Simulation summary

| Formula | Space group | System | Theory | Remark | Result | expt. |
|---|---|---|---|---|---|---|
| TiMo₂CN₂ | Cm, #8 | - | DFT (PBEsol) | - | electronic density of states near the Fermi level (within about 0.2 eV) 0.189 states/eV per atom; arithmetic mean of the Voigt and Reuss shear moduli 244.7 GPa; E_Hill 594.9 GPa; ħω_p (directional average) 2.223 eV; direction-averaged ρλ 33.76 10⁻¹⁶ Ω m²; νH 0.216 | - |
| Nb2Pt | P4/nmm | - | optB88-vdW | - | computed Eg 0.00 eV | Nb2Pt (P42/mnm): band gap 0 eV (a metal, no gap) |
| intermetallic BaCaZnMg | F-43m, #216 | - | optB88-vdW | - | formation energy per atom -0.15 eV per atom | - |
| YAuZn₂Ge (yttrium gold zinc germanide) | I4mm, #107 | - | PET-OMat-S (machine-learned potential) | - | arithmetic mean of the Voigt and Reuss shear moduli 37.77 GPa; E_Hill 98.71 GPa; C11 125.0 GPa; C12 64.28 GPa; C13 59.51 GPa; C33 150.9 GPa | - |
| 1T-HfS2 | P-3m1 | +1% uniaxial strain along [1-100] | MACE-MPA-0+D3(BJ) (machine-learned potential) | - | strain-induced change in total energy 0.961 meV atom⁻¹; uniaxial stress (tension positive) 1.417 GPa | - |
| Rb6Au4BrCl | I4/mmm | - | GW (G₀W₀@r2SCAN) | - | computed lowest direct band-gap energy E_dir 2.495 eV | - |
| intermetallic CdRh₂In | Fm-3m, #225 | - | SevenNet-0 (machine-learned potential) | - | V/N 16.9 A^3/atom | - |
| CsMg₂GaSe₄ (cesium magnesium gallium selenide) | I-42m, #121 | - | HSE06 hybrid DFT | without LO-TO splitting | ω_max(Γ) 253 1/cm | - |
| intermetallic BaAu₂Ga₂ | I4/mmm, #139 | [001] axis strained uniaxially by +0.75% | mBEEF | - | V/N 23.0 A^3/atom | - |
| intermetallic ZrNbZn₆ | P4/mmm, #123 | - | DFT (PBEsol) | without LO-TO splitting | ω_max(Γ) 236 1/cm | - |
| Pt (platinum) | - | [111] axis strained uniaxially by +3% | DFT (PBEsol) | - | ρab (phonon-limited, 300 K) 8.025 micro-ohm cm; electronic mean free path at room temperature 5.641 nm | unstrained Pt (fcc, Fm-3m): resistivity 9.81 μΩ cm (273 K) |
| Cu2GaAlO4 | P-3m1 | - | r2SCAN meta-GGA | - | V/N 10.4 A^3/atom | - |
| AsP₃ | P1, #1 | - | HSE12 | - | computed Eg 0.00 eV | - |
| beta-HgS | F-43m | +1% uniaxial strain along [001], other dimensions held | PET-MAD-S 1.6+D3(BJ) (machine-learned potential) | - | lowest zone-center optical phonon frequency (negative if imaginary) 151.8 1/cm | - |
| Co₂HfSi₂ (cobalt hafnium silicide) | I4/mmm, #139 | - | PET-OMAD-S (machine-learned potential) | - | V/N 13.0 A^3/atom | - |
| AlB2P2As | Imm2 | +1% biaxial strain in the (100) plane | LC-ωPBE | - | computed lowest direct band-gap energy E_dir 6.009 eV | - |
| Ba3Hg2Cd2As4 | P-3m1 | - | MACE-MPA-0 (machine-learned potential) | - | arithmetic mean of the Voigt and Reuss shear moduli 16.32 GPa; E_Hill 42.86 GPa; C11 65.17 GPa; C12 27.64 GPa; C13 28.40 GPa; C33 48.43 GPa | - |
| Ag₂InAlS₂Se₂ | C2, #5 | - | MVS | - | average electron effective mass 0.22 m_e | - |
| CoPS (cobalt phosphosulfide) | Pmn2₁, #31 | [100] axis strained uniaxially by -1% | PET-OMat-S (machine-learned potential) | without LO-TO splitting | ω_max(Γ) 449 1/cm | - |
| HfTiPd₂Cu₂Al₂ | P-4m2, #115 | - | DFT (PBEsol) | - | room-temperature resistivity 45.2 micro-ohm cm | - |
| SrYAgSe₃ (strontium yttrium silver selenide) | Cmcm, #63 | - | HLE16 | - | average electron effective mass 0.90 m_e | - |
| BaMoO4 | P21/m | - | r2SCAN meta-GGA | - | bulk modulus B0 37 GPa | BaMoO4 (scheelite, I41/a): bulk modulus 56 GPa (high-pressure synchrotron powder X-ray diffraction) |
| ZrNiSi (zirconium nickel silicide) | P4/nmm, #129 | - | MACE-MPA-0 (machine-learned potential) | without LO-TO splitting | ω_max(Γ) 348 1/cm | - |
| intermetallic Zn₂MgAl₂ | I4/mmm, #139 | - | PET-MAD-S 1.6 (machine-learned potential) | - | arithmetic mean of the Voigt and Reuss shear moduli 26.47 GPa; E_Hill 70.70 GPa; C11 93.57 GPa; C12 73.40 GPa; C13 38.11 GPa; C33 161.1 GPa | - |
| GaBNP | P3m1 | at 4 GPa | r2SCAN meta-GGA | - | a 3.164 Å; lattice constant c 5.324 Å; density 4.514 g/cm3; avg. NN distance rNN 1.769 Å; shortest N–neighbor distance in the first coordination shell 1.577 Å; d_max from N to its first coordination shell 1.577 Å | - |
| BaAgIn2 | R3m | - | DFT (PBEsol) | - | V/N 29.9 A^3/atom | - |
| LaNbS₄ (lanthanum niobium sulfide) | I4₁/a, #88 | - | r2SCAN meta-GGA | doubtful | average electron effective mass 1.81 m_e | - |
| intermetallic NbTiMo₄ | Cmmm, #65 | - | DFT (PBEsol) | without LO-TO splitting | ω_max(Γ) 271 1/cm | - |
| HfNi2Si2 | I4/mmm | - | WC | doubtful: it includes the strain energy of another functional's geometry | formation energy per atom -0.81 eV per atom | - |
| InAlS₃ (indium aluminum sulfide) | R3c, #161 | - | DFT (PBEsol) | without LO-TO splitting | ω_max(Γ) 366 1/cm | - |
| intermetallic AlAu | P-3m1, #164 | m/n superlattice, m = 4, n = 4 | HSE06 hybrid DFT | doubtful | electronic density of states near the Fermi level (within about 0.4 eV) 0.267 states/eV per atom | - |
| Zn₄SeSPo₂ | I-4, #82 | - | PET-MAD-S 1.6 (machine-learned potential) | - | V/N 25.8 A^3/atom | - |